Crystal & Symmetry & System & Method & Result & experimental value \\
\hline
chalcopyrite CdGeP2 & - & - & HSE & V/N 22.5 A^3/atom & volume = 22.15 Å³/atom (diffraction) \\
Fe1 In2 Li3 O6 & C2/m & - & r2SCAN+U & maximum atomic magnetic moment μ_max 4.03 μ_B; magnetisation μ0M 0.00 T; energy of the lowest non-ferromagnetic order relative to the ferromagnetic state -3 meV per magnetic atom & - \\
paraelectric K2SeO4 & - & - & r²SCAN & total magnetic moment per atom 0.00 μB/atom & - \\
Pt1 V5 (110) surface & C2/m & - & r²SCAN & surface energy σ 2.76 J m⁻² & - \\
Li1 Nb2 O5 & Cmcm & - & r²SCAN & volumetric mass density 4.52 g/cc; energy above the convex hull of competing phases 50 meV per atom; cohesive energy per atom 6.33 eV atom⁻¹; DOS at EF 0.14 per eV per atom & - \\
Ag2 Ba1 S2 & P-3m1 & - & r2SCAN+rVV10 & B0 59 GPa & - \\
Al1 O3 Si1 & P-31m & - & r2SCAN+rVV10 & V/N 10.7 A^3/atom & - \\
Ba3 Hf2 O7 & I4/mmm & - & r²SCAN & ΔEf -3.52 eV atom⁻¹ & - \\
Cd1 H2 Sc2 & I4/mmm & - & r²SCAN & B0 83 GPa & - \\
Al1 Mg1 O4 Sc1 & R3m & - & AFQMC on cohesion (against r2SCAN) & cohesive energy correction ΔE_coh from AFQMC -0.05 eV atom⁻¹ & - \\
B2 Ba1 Se6 & Cmce & - & diffusion Monte Carlo on cohesion (with LDA's fixed nodes) & DMC atomization energy per atom 3.94 eV atom⁻¹ & - \\
C4 F6 O4 Ru1 & P-1 & - & r2SCAN+rVV10 & B0 15 GPa & - \\
Cu2 Mn3 O8 & C2/m & - & r²SCAN & shear modulus μ 76 GPa; elastic modulus (E) 196 GPa & - \\
Al1 N3 Si1 Sr1 & P21 & - & r²SCAN & total magnetic moment per atom 0.00 μB/atom & - \\
B2 Ba1 Cu1 O5 & C2 & - & r2SCANh & electronic band gap (r2SCANh hybrid meta-GGA) 3.07 eV; minimum direct gap minus fundamental gap from r2SCANh 0.32 eV & - \\
F8 Mg3 Na2 & R-3m & - & r²SCAN & ΔEf -3.54 eV atom⁻¹ & - \\
Nb1 P1 & P-6m2 & - & r²SCAN & V/N 16.0 A^3/atom & - \\
Ni1 Si3 Sr1 & I4mm & - & r²SCAN & ΔEf -0.45 eV atom⁻¹ & - \\
Ti6PtSb & Pm-3 & (110) surface & r²SCAN & surface energy σ 2.13 J m⁻² & - \\
double perovskite Ba2InNbO6 & - & - & DD-r2SCANH with spin-orbit coupling & lowest direct band-to-band transition energy minus band gap in DD-r2SCANH 0.06 eV & - \\
Ba4 In6 O13 & Iba2 & - & HSE & Young's modulus E from the HSE06 hybrid functional 128 GPa; G_HSE06 49 GPa; K0 111.7 GPa & - \\
B4 Cr1 Gd1 (010) surface & Pbam & - & r2SCAN+rVV10 & surface energy σ 3.18 J m⁻² & - \\
Ag1 As1 Se1 & Pnma & - & the RPA on formation and cohesion (on r2SCAN's orbitals) & E_coh (RPA) 2.69 eV atom⁻¹ & - \\
Cr1 Cs1 N2 (111) surface & Fd-3m & - & r²SCAN & WF 1.86 eV & - \\